Simulation summary

Calculations on Ni₃PdGeSi₃ (space group Pm, #6) with PET-OMat-S (machine-learned potential) yield a volume of 13.3 Å³ per atom.
Measurements on unstrained FeCo (Pm-3m) find a volume of 11.66 Å³/atom (diffraction). With PBEsol, we obtain for FeCo (space group Pm3̄m, #221) (+1% axial strain in the [111] direction) a volume of 11.0 Å³ per atom.